Computed values

ordered InGaS₂.₅Se₀.₅ (C2, No. 5), -1.5% [100] uniaxial strain by HSE06 hybrid DFT → calculated direct band gap 1.118 eV, energy difference ΔE with respect to the unstrained lattice 1.256 meV atom⁻¹, tension-positive uniaxial stress -1.326 GPa
MgB2GeO6 (R-3) by B1WC → calculated direct band gap 6.412 eV
ordered Ga₀.₂₅Al₀.₇₅N (P3m1, No. 156), ε = +2.4% along [0001], all other strain components zero by TASK → calculated direct band gap 4.440 eV [expt.: Ga0.25Al0.75N (alloy, wurtzite, P63mc): band gap = 5.25 eV (film, 300 K, deep-UV photoluminescence)]
TiSiC₂ (P3m1, No. 156) by WC → calculated direct band gap 1.043 eV
LaBiO₂S (P3m1, No. 156) by LC-ωPBE → calculated direct band gap 8.474 eV
CdP₂ (Pna2₁, No. 33), -0.5% [010] uniaxial strain by GW (G₀W₀@PBE) → calculated direct band gap 2.343 eV [expt.: unstrained CdP2 (P43212): band gap = 2.02 eV (single crystal, 293 K)]
ordered CaTe₀.₂₅Se₀.₇₅ (R3̄m, No. 166), same cell size and shape as Sr₄TeSe₃ by RS-DDH+SOC → calculated direct band gap 2.847 eV
YLuV₂Se₈ (I4̄, No. 82) by HSE06 hybrid DFT → calculated direct band gap 0.877 eV
P₂Se₅ (Fdd2, No. 43) by MS0 → calculated direct band gap 2.343 eV
SnI₂ (P3m1, No. 156), [0001], [11̄00] shear strain component = +2.25% by r²SCAN+rVV10 → calculated direct band gap 1.971 eV [expt.: SnI2 (layered 2H-PbI2 type (1T) monolayer, P-3m1): band gap = 2.94 eV (monolayer, film, scanning tunnelling spectroscopy)]
ordered Mg₀.₂₅Cd₀.₂₅Zn₀.₅S (P3m1, No. 156) by DFT (PBEsol) → calculated direct band gap 1.637 eV
ordered LiBeP₀.₅As₀.₅ (P6̄m2, No. 187) by DFT-LDA → calculated direct band gap 1.714 eV
B2PAs (P-4m2), +0.75% biaxial strain in the (100) plane by HSE06 hybrid DFT → calculated direct band gap 1.946 eV, energy difference ΔE with respect to the unstrained lattice 1.816 meV atom⁻¹, mean biaxial stress (tension positive) 3.055 GPa
ordered Cd₀.₂₅Mg₀.₇₅S₀.₇₅Se₀.₂₅ (R3m, No. 160) by revM06 → calculated direct band gap 4.715 eV
Zr₃SeS₅ (R3, No. 146) by HSE06+D3 → calculated direct band gap 2.132 eV
KSnSb (P3m1, No. 156) by M06-SX → calculated direct band gap 0.709 eV